First-principles data

formula  space group  case  lab value  theory  remark  result
Al$_6$AsN$_5$  No. 157  -  -  rMS-RPBEl  -  electron band mass 0.27 mₑ
BaSnO3  R-3c  -  BaSnO3 (cubic perovskite, Pm-3m): smallest direct gap 3.1 eV (single crystal, optical transmission)  DSH  -  calculated minimum direct band gap 3.879 eV
aluminium niobate (AlNbO$_4$)  No. 65  +2% (100) biaxial strain  -  DFT (r2SCAN)  -  volume 11 Å³ per atom
W$_2$RuPt  No. 47  -  -  MACE-MPA-0 (machine-learned potential)  -  K$_0$ 306 GPa
Ir$_5$Si  No. 65  at the lattice parameters of Co$_5$Si  -  DFT (r2SCAN)  -  lowest optical-branch frequency at the BZ center (negative for an imaginary mode) 169.4 cm-1
Ir$_7$Cd  No. 225  -  -  DFT-PBEsol  -  lowest optical-branch frequency at the BZ center (negative for an imaginary mode) 69.39 cm-1; λ$_{ep}$ 0.470; conduction-electron mean free path at 300 K 5.920 nm
vanadium diselenide (VSe$_2$)  No. 61  at the lattice parameters of HfSe$_2$  -  MACE-MPA-0 (machine-learned potential)  -  lowest optical-branch frequency at the BZ center (negative for an imaginary mode) -39.41 cm-1
CaMn$_3$O$_6$  No. 146  -  -  DFT (LDA)  -  magnetization M 0.1 Bohr magnetons per atom
ordered Zr$_{0.5}$Ti$_{0.5}$Te$_2$  No. 10  +2.4% (100) biaxial strain  -  LDA+SOC  -  density of states N(E) averaged over approximately E$_F$ ± 0.2 eV 0.443 states/eV per atom
Cs$_6$AgAuO$_2$  No. 187  -  -  hybrid DFT (HSE06)  -  volume 42 Å³ per atom
Y$_2$TeSeF$_2$  No. 12  -0.5% (010) biaxial strain  -  MACE-MPA-0 (machine-learned potential)  -  strain energy 0.415 meV atom⁻¹; average in-plane stress (σ$_{xx}$ + σ$_{yy}$)/2 (tensile > 0) -0.568 GPa
Fr2AgBiBr6  Fm-3m  -  -  GAM  doubtful: it includes the strain energy of another functional's geometry  ΔE$_f$ -1.2 eV per atom
Ag$_2$HgSnTeSe$_3$  No. 8  -  -  HISS  -  calculated energy gap 0.6 eV
SrSbO$_3$  No. 148  -  -  SevenNet-l3i5 (machine-learned potential)  -  maximum zone-centre phonon frequency ω$_{max}$ of the modelled cell 582.7 cm-1
Zr$_2$PSe$_2$  No. 12  -  -  DFT (LDA)  -  volume 21 Å³ per atom
Sr$_2$RuGaO$_6$  No. 225  -  -  hybrid DFT (HSE06)  not the ground state  hole effective mass (harmonic mean over directions) 1.801 mₑ; largest local spin magnetic moment μ$_{spin}$ 1.806 Bohr magnetons
ScAlN2  P4/mmm  at 3 GPa  -  hybrid DFT (HSE06)  -  volume 10 Å³ per atom
BeSO4  I-4  at 1.5 GPa  BeSO4 (I-4) at ambient pressure: a = 4.49, c = 6.9 Å (diffraction); BeSO4 (α, tetragonal, I-4) at ambient pressure: density 2.44 g/cm³  DFT-PBEsol  -  cell parameter a 4.427 Å; lattice parameter c 6.917 Å; ρ 2.574 g/cm3; mean nearest-neighbor separation 1.504 Å; shortest O nearest-neighbour distance 1.481 Å; distance from oxygen to the furthest atom in its first coordination sphere 1.617 Å
LuScGa$_4$S$_8$  No. 12  -  -  HISS  -  volume 20 Å³ per atom
CaZrSb2  R3m  -  -  MACE-MPA-0 (machine-learned potential)  -  isotropic shear modulus μ (Hill approximation) 27.86 GPa; Young's modulus (Voigt–Reuss–Hill average) 70.56 GPa; second-order elastic constant C$_{11}$ 78.47 GPa; second-order elastic constant C$_{12}$ 23.62 GPa; second-order elastic constant C$_{13}$ 41.78 GPa; second-order elastic constant C$_{33}$ 88.88 GPa
W$_6$PbGe$_2$P$_3$  No. 35  -  -  hybrid DFT (HSE06)  -  ΔE$_f$ 0.1 eV per atom
ordered Hg$_{0.25}$Zn$_{0.75}$S  No. 38  -  -  Stillinger-Weber (force field)  -  volume 21 Å³ per atom
ZrCuIn  No. 194  -  -  DFT-PBEsol  -  second-order elastic constant C$_{33}$ 216.9 GPa; second-order elastic constant C$_{44}$ 47.21 GPa; direction-averaged ω$_p$ 3.033 eV; Drude ħω_p (ab-plane component) 3.153 eV; intraband plasma energy for polarisation parallel to the c axis 2.776 eV; product of resistivity and electron mean free path, averaged over directions 28.36 10⁻¹⁶ Ω m²
CrIr$_3$  No. 221  -  -  vdW-DF2  -  lowest optical-branch frequency at the BZ center (negative for an imaginary mode) 107.4 cm-1
V$_8$Ni$_3$Pd  No. 12  -  -  DFT-PBEsol  -  ΔE$_f$ -0.1 eV per atom
CsBC  No. 194  -  -  RPA@r²SCAN  -  ΔE$_f$ 0.7 eV per atom
HfCuNi  No. 107  -  -  DFT (r2SCAN)  -  resistivity ρ at 300 K 17 micro-ohm cm
Mg$_2$Al$_2$Te$_4$Se  No. 164  under uniaxial strain of +1% in the [1$\bar{1}$00] direction  -  HSE06+D3  doubtful: the cell may not be fully relaxed  lowest optical-branch frequency at the BZ center (negative for an imaginary mode) 26.47 cm-1
B2 ruthenium aluminide  No. 221  -0.75% (110) biaxial strain  unstrained RuAl (Pm-3m): volume 13.39 Å³/atom (diffraction)  PET-MAD-S 1.6 (machine-learned potential)  -  volume 13 Å³ per atom
HfTa2W3  Cmm2  on the lattice of TiTa2W3  -  r²SCAN+SOC  -  density of states N(E) averaged over approximately E$_F$ ± 0.2 eV 0.840 states/eV per atom
tantalum monoxide (TaO)  No. 166  at 8 gigapascals  -  MACE-MPA-0 (machine-learned potential)  without LO-TO splitting  top zone-centre optical mode 374 cm-1
CdGaSbSe  R3m  -  -  DFT (r2SCAN)  -  hole effective mass (harmonic mean over directions) 0.097 mₑ